triclinic C4H12I4N2 (space group P-1, No. 2) by rVV10 => volume 14.4 Å³ per atom [lab value: volume 14.31 Å³/atom (85 K, diffraction)]
rhombohedral CH6BF4N3 (space group R3m, No. 160), at 4 GPa by r²SCAN+D3(BJ) => mean electron mass 2.09 electron masses
tetragonal Cu4Si (space group I4/m, No. 87) by r²SCAN+D3(BJ)-ATM => volume 11.4 Å³ per atom
monoclinic Sn3Si3C4Ge2 (space group Cm, No. 8) by MACE-MPA-0 (machine-learned potential) => energy of formation 0.44 eV per atom
CeNi2In (space group Fm-3m) by optPBE-vdW => volume 18.2 Å³ per atom
PbCuPt2O6 (space group Cmmm) by DFT (r2SCAN) => density of states within about 0.2 eV of the Fermi level 0.412 states/eV per atom, spin polarisation near the Fermi level -38.66 %, largest spin moment on one atom 0.408 μB
1T-hafnium diselenide, under uniaxial strain of +4.5% in the [1-100] direction by rev-vdW-DF2 (remark: doubtful: two programs disagree under rev-vdW-DF2) => energy relative to the unstrained cell 16.30 meV/atom
tetragonal Pb2SnSiAs4 (space group I-4, No. 82) by GLLB-SC => calculated smallest direct gap 0.731 eV
Ca2PbBiO6 (space group R3), -1% biaxial strain in the (10-10) plane by DFT (r2SCAN) => lattice constant c 14.88 Å, density 6.775 g/cm³, mean distance to the nearest neighbour 2.197 Å, shortest distance from Pb to its first shell of neighbours 2.159 Å, longest distance from Pb to its first shell of neighbours 2.275 Å, strain normal to the (10-10) plane 0.926 %
cubic uranium trialuminide (space group Pm-3m, No. 221), ε = +2.25% along [001], all other strain components zero by DFT-PBEsol (remark: not the ground state) => mean distance to the nearest neighbour 2.983 Å, shortest distance from U to its first shell of neighbours 2.983 Å, longest distance from U to its first shell of neighbours 3.017 Å
orthorhombic Hf4C3N (space group Cmmm, No. 65) by DFT (r2SCAN) => volume 12.2 Å³ per atom
orthorhombic Hf2Zr4CoSn2 (space group Amm2, No. 38) by DFT-PBEsol => elastic Debye temperature 303.1 K
hexagonal NaRbLa2O4 (space group P-6m2, No. 187) by DFT-PBEsol => calculated smallest direct gap 3.799 eV
GaAl5P5As (space group P3m1) by DFT (LDA) => hole mass (harmonic mean over directions) 0.355 m_e
AgCN (space group R3m), +1% biaxial strain in the (11-20) plane, other dimensions held by evGW0@r²SCAN => calculated band gap 6.25 eV
monoclinic Sr2ZrSnO6 (space group P21/c, No. 14) by DFT (r2SCAN) => lattice constant a 5.769 Å, lattice constant b 5.790 Å, lattice constant c 9.991 Å, density 5.862 g/cm³, mean distance to the nearest neighbour 2.164 Å, β of the conventional cell 125.2 °
orthorhombic W2TiVO8 (space group Cmmm, No. 65) by LDA+U (remark: not the ground state) => density of states within about 0.4 eV of the Fermi level 0.275 states/eV per atom, spin polarisation near the Fermi level 1.40 %, largest spin moment on one atom 1.918 μB
CrMoP2 (space group P-6m2), P-6m2 order with 19% unlike pairs by hybrid DFT (HSE06) => calculated band gap 0.00 eV
CaLaFe4Pb4 (space group P4/mmm) by vdW-DF2 => calculated band gap 0.00 eV
Cs3Rb3Bi2 (space group P3m1), +1.6% biaxial strain in the (0001) plane by DFT-PBEsol => volume 54.1 Å³ per atom
CuPdAu7 (space group P-31m) by PET-OMat-S (machine-learned potential) => energy of formation -0.04 eV per atom
C4H6O2S2 (space group P-1), at 1.5 GPa by DD-r²SCANH => calculated smallest direct gap 5.316 eV
Cs2Li4UO6 (space group P-3m1) by PBEsol+U+D3(BJ) => calculated band gap 3.30 eV
hexagonal SrHOCl (space group P63mc, No. 186), (11-20) biaxial strain, ε = +1.5% by DFT-PBEsol => mean electron mass 0.40 electron masses